Calculated properties

Formula, Symmetry, System, Method, Computed max. energy gap near E_F [eV], Computed HOMO-LUMO energy gap ΔE_HL [eV], experiment
NiBiAsO5, P-1, -, PBEsol, 0.941, 0.941, -
Zn₇CdS₆Te₂, No. 156, -, HSE06, 1.063, 1.063, -
B₃Si, No. 74, -, GLLB-SC, 2.345, 2.345, band gap = 2.0 eV (diffuse reflectance)
CdZn6S7, C2, "neutral Cu interstitial, 28-atom cell", HSE06, 2.616, 0.000, -